- trigonal Te (P3₂21): PBE+D3(BJ) atomic volume 31.8 Å^3/atom; vs expt.: volume 33.99 Å³/atom (diffraction)
- Ce₂ZrO₆ (Immm), +0.5% biaxial strain in the (100) plane: GGA-PBE atomic volume 12.8 Å^3/atom